Calculated properties

Calculations on YTaO4 (I4_1/amd) with PET-MAD-S 1.6+D3(BJ) (machine-learned potential) yield an atomic volume of 14 A^3/atom. In the lab, YTaO4 (P2/c) shows a volume of 12.21 Å³/atom (diffraction).
Calculations on ordered Mg0.25Zn0.75S (P-43m) (-3% biaxial strain in the (001) plane) with GW (G0W0@r²SCAN) yield a calculated smallest direct gap of 3.941 eV. Experiment gives Mg0.25Zn0.75S (alloy, P63mc) a band gap of 3.95 eV (film, 300 K, optical transmission).
Calculations on Pt2PdZn4 (I4/mmm) with HSE06 yield a lowest Γ-point phonon frequency excluding acoustic modes (imaginary reported as negative) of 39.30 1/cm.
Calculations on Sc3As2Bi (P-3m1) with MACE-MPA-0 (machine-learned potential) yield a lowest Γ-point phonon frequency excluding acoustic modes (imaginary reported as negative) of 79.63 1/cm.
With r2SCAN, we obtain for Al3N2As (P3m1) (on the lattice of Al3N2P) a density of states within about 0.4 eV of the Fermi energy of 0.095 states/eV per atom.
Calculations on In2GaAlS4 (I-4) with PBEsol yield an orientationally averaged effective hole mass (harmonic average) of 0.477 m_e.
With PBEsol+D3(BJ)-ATM, we obtain for In2Al2NAs3 (P-4m2) a calculated band-gap energy of 0.0 eV.
With r²SCAN+D3(BJ), we obtain for YGeTe3 (P-31m) a formation energy from the elements of -0.9 eV per atom.
Calculations on Cd2Zn3S3Se2 (R3m) with Hartree-Fock yield a calculated band-gap energy of 7.7 eV.
Calculations on Sc4Sb3S (Cmmm) (on the lattice of Sc4As3S) with HSE06 yield a calculated band-gap energy of 0.0 eV.
Calculations on As4Se5 (P21/m) with MACE-MPA-0+D3(BJ) (machine-learned potential) yield an atomic volume of 28 A^3/atom.
Calculations on Co2AgAl (P3m1) (-1% uniaxial strain along [1-100]) with SevenNet-l3i5 (machine-learned potential) (remark: without LO-TO splitting) yield a highest optical phonon frequency at Γ of 311 1/cm.
With HSE06, we obtain for ordered Al0.25In0.5Ga0.25OF (Cm) a formation energy from the elements of -2.3 eV per atom.
Calculations on Y2ScNiCu2Al3 (Amm2) with r²SCAN+rVV10 yield an atomic volume of 18 A^3/atom.
Calculations on MoPt2-type WPt2 (-0.75% uniaxial strain along [100]) with EAM (force field) (remark: without LO-TO splitting) yield a highest optical phonon frequency at Γ of 135 1/cm.
Calculations on Sn3MnO (Pm-3m) with r2SCAN yield a formation energy from the elements of -0.1 eV per atom.